When GeSi (Pmma, No. 51) (under biaxial strain of -1% in the (010) plane) is calculated with Tersoff (force field) (remark: without LO-TO splitting), the highest Γ-point phonon frequency is 527 cm-1. Measurements on Si0.5Ge0.5 (diamond-type random alloy, Fd-3m) find a highest zone-centre phonon of 490 cm⁻¹ (film, 300 K, Raman scattering).
When GaS (P6̄m2, No. 187) (under biaxial strain of +1.5% in the (0001) plane) is calculated with PBE+D3(BJ) (remark: without LO-TO splitting), the highest Γ-point phonon frequency is 349 cm-1. Experiment gives unstrained GaS (layered hexagonal, P63/mmc) a highest zone-centre phonon of 359 cm⁻¹ (Raman spectroscopy).
We ran PBE on SeTeZn₂ (P3m1, No. 156) (+3% [0001] uniaxial strain, lateral dimensions fixed) (remark: without LO-TO splitting) and found that its highest Γ-point phonon frequency is 181 cm-1.
When AgCl₂Cu (P3m1, No. 156) (at 2 GPa) is calculated with PBE (remark: without LO-TO splitting), the highest Γ-point phonon frequency is 263 cm-1.
We ran LDA on B2 IrAl (Pm-3m) (remark: without LO-TO splitting) and found that its highest Γ-point phonon frequency is 295 cm-1.
We ran Tersoff (force field) on 4H-CSi (under uniaxial strain of +2% in the [112̄0] direction) (remark: without LO-TO splitting) and found that its highest Γ-point phonon frequency is 966 cm-1. As measured, unstrained CSi (3-layer polytype, F-43m) has a highest zone-centre phonon of 795 cm⁻¹ (Raman).
When Co₄GeSi₃ (R3, No. 146) is calculated with PET-OMAD-S (machine-learned potential) (remark: without LO-TO splitting), the highest Γ-point phonon frequency is 421 cm-1.
We ran GFN1-xTB (tight binding) on wurtzite GaN (remark: without LO-TO splitting) and found that its highest Γ-point phonon frequency is 461 cm-1. Experiment gives it a highest zone-centre phonon of 692 cm⁻¹ (300 K, inelastic x-ray scattering).
When HfZrSe4 (I-4m2) (-1.5% uniaxial strain along [001]) is calculated with PBEsol (remark: without LO-TO splitting), the highest Γ-point phonon frequency is 210 cm-1.
When Hf₂KLaO₆ (P4/mmm, No. 123) (at 1.5 GPa) is calculated with PBEsol (remark: without LO-TO splitting), the highest Γ-point phonon frequency is 795 cm-1.
When In₂SeTe (R3m, No. 160) is calculated with PET-OMat-S+D3(BJ) (machine-learned potential) (remark: without LO-TO splitting), the highest Γ-point phonon frequency is 208 cm-1.
We ran rSCAN on zinc-blende CdTe (F4̄3m, No. 216) (remark: without LO-TO splitting) and found that its highest Γ-point phonon frequency is 137 cm-1. When it is measured, the highest zone-centre phonon is 141 cm⁻¹ (Raman scattering).
We ran WC on Sr4SeS3 (Pm-3m) (remark: without LO-TO splitting) and found that its highest Γ-point phonon frequency is 201 cm-1.
We ran MACE-MPA-0 (machine-learned potential) on HfZrTa2O8 (P-4m2) (remark: without LO-TO splitting) and found that its highest Γ-point phonon frequency is 612 cm-1.
We ran optB88-vdW on Bi₃SbY₄ (Pm3̄m, No. 221) ([110]–[001] shear strain: +4.5%) (remark: without LO-TO splitting) and found that its highest Γ-point phonon frequency is 154 cm-1.
We ran SevenNet-0 (machine-learned potential) on a sheet of Mo2Te3S (+1.2% biaxial strain in its plane) (remark: without LO-TO splitting) and found that its highest Γ-point phonon frequency is 299 cm-1.
We ran MACE-MPA-0 (machine-learned potential) on AgSi₃ (P6₃/mmc, No. 194) (remark: without LO-TO splitting) and found that its highest Γ-point phonon frequency is 200 cm-1.
We ran PBEsol on HfO₄Zr (P4̄m2, No. 115) (under biaxial strain of +2% in the (001) plane) (remark: without LO-TO splitting) and found that its highest Γ-point phonon frequency is 640 cm-1.
We ran PBE+D3(BJ) on S₃Zr (P2₁/m, No. 11) (remark: without LO-TO splitting) and found that its highest Γ-point phonon frequency is 515 cm-1. Measurements on S3Zr (P21/m) find a highest zone-centre phonon of 527 cm⁻¹ (monoclinic S3Zr type, Raman spectroscopy).
We ran PET-OMat-S (machine-learned potential) on FNa (Fm3̄m, No. 225) (with the lattice vectors of AgF) (remark: without LO-TO splitting) and found that its highest Γ-point phonon frequency is 113 cm-1. When unstrained FNa (cubic, Fm-3m) is measured, the zone-centre TO phonon is 244 cm⁻¹.
We ran PBEsol on AlB2-type VB2 (P6/mmm) (-1.6% uniaxial strain along [1-100]) (remark: without LO-TO splitting) and found that its highest Γ-point phonon frequency is 978 cm-1.
We ran PBEsol on LaO₄Ta (P2/c, No. 13) (+1% [001] uniaxial strain, lateral dimensions fixed) (remark: without LO-TO splitting) and found that its highest Γ-point phonon frequency is 774 cm-1. In experiments on unstrained LaO4Ta (P21/c), the highest zone-centre phonon is 832 cm⁻¹ (polycrystal, 97.5% dense, infrared reflectivity fit).
When AgBiISb (R3m, No. 160) is calculated with PBE+D3(BJ) (remark: without LO-TO splitting), the highest Γ-point phonon frequency is 151 cm-1.
When As₂B₅P₂Sb (Imm2, No. 44) is calculated with r2SCAN (remark: without LO-TO splitting), the highest Γ-point phonon frequency is 755 cm-1.
We ran MACE-MPA-0 (machine-learned potential) on Ba₂GeMoO₆ (P4/mmm, No. 123) (remark: without LO-TO splitting) and found that its highest Γ-point phonon frequency is 496 cm-1.
When S₈Ti₂VZr (P2/m, No. 10) is calculated with SevenNet-0 (machine-learned potential) (remark: without LO-TO splitting), the highest Γ-point phonon frequency is 395 cm-1.
We ran MACE-MPA-0+D3(BJ) (machine-learned potential) on alpha-quartz BeF₂ (P3₁21, No. 152) (remark: without LO-TO splitting) and found that its highest Γ-point phonon frequency is 827 cm-1.
When C (R3̄m, No. 166) (under biaxial strain of +0.8% in the (0001) plane) is calculated with GFN1-xTB (tight binding) (remark: without LO-TO splitting), the highest Γ-point phonon frequency is 1454 cm-1. Experimentally, unstrained C (diamond, Fd-3m) has a highest zone-centre phonon of 1332 cm⁻¹ (single crystal, T2g, Raman).
When δ-HfN is calculated with PBE (remark: without LO-TO splitting), the highest Γ-point phonon frequency is 488 cm-1.
When NZr (P6₃/mmc, No. 194) (under biaxial strain of -1% in the (112̄0) plane) is calculated with LDA (remark: without LO-TO splitting), the highest Γ-point phonon frequency is 681 cm-1.
When CuMo₃TaW (R3m, No. 160) is calculated with MACE-MPA-0 (machine-learned potential) (remark: without LO-TO splitting), the highest Γ-point phonon frequency is 294 cm-1.
We ran PBEsol on HfZrN2 (P4/mmm) (-1% biaxial strain in the (001) plane) (remark: without LO-TO splitting) and found that its highest Γ-point phonon frequency is 547 cm-1.